SnGe2SiO8 (Pmmn)
functional: MACE-MPA-0 (machine-learned potential)
cell volume per atom: 10.0 Å³/atom

C3Si (P3m1), +3.6% shear strain between [0001] and [1-100]
functional: DFT-PBEsol
lowest zone-center optical phonon frequency (negative if imaginary): 316.5 cm-1
average ε∞: 7.351
mean long-wavelength refractive index: 2.711

HfMo3N4 (P-3m1)
functional: PET-OMAD-S (machine-learned potential)
remark: without LO-TO splitting
highest Γ-point phonon frequency: 599 cm-1

α-quartz SiO2 (P3221), +1.2% biaxial strain in the (10-10) plane
functional: vdW-DF-cx
cell volume per atom: 12.0 Å³/atom
expt.: unstrained SiO2 (P3221): volume = 13.03 Å³/atom (diffraction)

ThGeSe (I4/mmm), [100] axis strained uniaxially by +1.2%
functional: DFT-r2SCAN
lattice parameter c: 17.57 Å
volumetric mass density: 8.707 g cm⁻³
average distance from each atom to its closest neighbor: 2.992 Å
shortest center-to-vertex distance in the Th coordination polyhedron: 3.046 Å
longest Th bond length in the first coordination shell: 3.148 Å
mean ε_trans: -0.308 %
expt.: unstrained ThGeSe (phase not stated): density = 8.91 g/cm³ (tetragonal, calculated from lattice parameters)

B2 RuAl (Pm-3m), -1.6% uniaxial strain along [001]
functional: PET-MAD-S 1.6 (machine-learned potential)
lowest zone-center optical phonon frequency (negative if imaginary): 321.7 cm-1

NbP (I41md), biaxial ε∥ = +0.75%, (001) plane
functional: DFT-PBE
lowest zone-center optical phonon frequency (negative if imaginary): 167.8 cm-1

Sb2WO6 (Aea2)
functional: PET-OMat-S (machine-learned potential)
remark: doubtful: it relaxed to a cell whose proportions differ from the given one's by over 8%
cell volume per atom: 14.5 Å³/atom
expt.: Sb2WO6 (P-1): volume = 14.04 Å³/atom (295 K, diffraction)

Al2PAs (R3m)
functional: DFT-r2SCAN
harmonic average of the effective mass of holes over crystal directions: 0.307 mₑ

ZrSiSe (P4/nmm), on the lattice of ZrSiTe
functional: DFT-HSE06
calculated band-gap energy: 0.00 eV

VS2, two-dimensional (2D) nanosheet
functional: DFT-PBE
E_vac − EF: 5.90 eV

HfSe2 (P21/c), biaxial ε∥ = +1%, (100) plane
functional: DFT-PBE
remark: doubtful
static dielectric constant: 25.1
expt.: unstrained HfSe2 (P-3m1): static permittivity = 38.2 (in the basal plane, infrared reflectivity)

KNiGaF6 (Imma)
functional: PBE+U
E_f: -2.81 eV per atom

sulvanite Cu3NbS4, +2% uniaxial deformation along [001], cell otherwise fixed
functional: MACE-MPA-0 (machine-learned potential)
lowest zone-center optical phonon frequency (negative if imaginary): 75.37 cm-1

NbSi4C5 (I-4m2)
functional: DFT-r2SCAN
total DOS at the Fermi energy: 0.328 states/eV per atom

Ga2S3 (R-3c)
functional: DFT-HSE06
calculated lowest direct band-gap energy E_dir: 1.493 eV
expt.: Ga2S3 (Cc): band gap = 2.8 eV

CaSnO2 (Pmma)
functional: DFT-PBEsol
volumetric mass density: 5.212 g cm⁻³
average distance from each atom to its closest neighbor: 2.239 Å
cell length a: 4.731 Å
lattice parameter b: 4.763 Å
lattice parameter c: 5.395 Å
average nearest-neighbor distance at the 5-coordinate Sn site: 2.353 Å

Mg4SnGeSi2N8 (P1)
functional: PET-OMAD-S (machine-learned potential)
remark: without LO-TO splitting
highest Γ-point phonon frequency: 836 cm-1

YSc2Ga2N5 (R-3m)
functional: DFT-r2SCAN
cell volume per atom: 11.2 Å³/atom

Sc2In2AlN5 (C2/m), +1.5% uniaxial deformation along [010], cell otherwise fixed
functional: DFT-PBE
remark: doubtful
harmonic average of the effective mass of holes over crystal directions: 0.750 mₑ

PbSnAs2 (R3m)
functional: PBE+D3(BJ)
cell volume per atom: 33.7 Å³/atom

RuNi3Si8 (Cmmm)
functional: DFT-PBEsol
near-Fermi-level density of states (DOS, window half-width ≈ 0.4 eV): 0.248 states/eV per atom

TaNbVN3 (P3m1)
functional: DFT-PBE
near-Fermi-level density of states (DOS, window half-width ≈ 0.4 eV): 0.149 states/eV per atom

BAs (P63/mmc), +3% biaxial strain in the (0001) plane, other dimensions held
functional: DFT (LDA)
remark: without LO-TO splitting
highest Γ-point phonon frequency: 753 cm-1
expt.: unstrained BAs (zinc blende, F-43m): highest zone-centre phonon = 698 cm⁻¹ (single crystal, 294 K, Raman spectroscopy)

InGa2AlO6 (R3), [1-100] axis strained uniaxially by +0.5%
functional: DFT-r2SCAN
strain energy per atom: 0.217 meV atom⁻¹
longitudinal stress in uniaxial tension (+) or compression (−): 1.442 GPa

Sb2S3, two-dimensional (2D) nanosheet, biaxially strained in plane by -1%
functional: SCAN
electron affinity: 4.93 eV

TaNb2N3 (Cm)
functional: LAK
near-Fermi-level density of states (DOS, window half-width ≈ 0.2 eV): 0.036 states/eV per atom

SnBiScTe4 (R3m)
functional: rev-vdW-DF2
volumetric mass density: 6.514 g cm⁻³
average distance from each atom to its closest neighbor: 3.013 Å
cell length a: 4.314 Å
lattice parameter c: 41.89 Å
average nearest-neighbor distance at the 6-coordinate Sc site: 2.972 Å

CdCl2, two-dimensional (2D) nanosheet, uniaxial strain of +1% in the sheet plane, transverse to the shortest primitive vector
functional: DFT-HSE06
electron affinity: 3.56 eV

In2GaN3 (P3m1)
functional: DFT (LDA)
remark: doubtful: the gap is so narrow that the bands may be crossed or inverted
calculated band-gap energy: 0.14 eV

MgHgTe10 (C2/m), at 4 gigapascals
functional: DFT-r2SCAN
near-Fermi-level density of states (DOS, window half-width ≈ 0.4 eV): 0.350 states/eV per atom

InAlS3 (R-3c)
functional: MACE-MPA-0 (machine-learned potential)
isotropic shear modulus μ (Hill approximation): 24.15 GPa
Young's modulus (Voigt–Reuss–Hill average): 65.48 GPa
elastic constant C11: 126.3 GPa
elastic constant C12: 91.02 GPa
elastic constant C13: 39.68 GPa
elastic constant C33: 106.2 GPa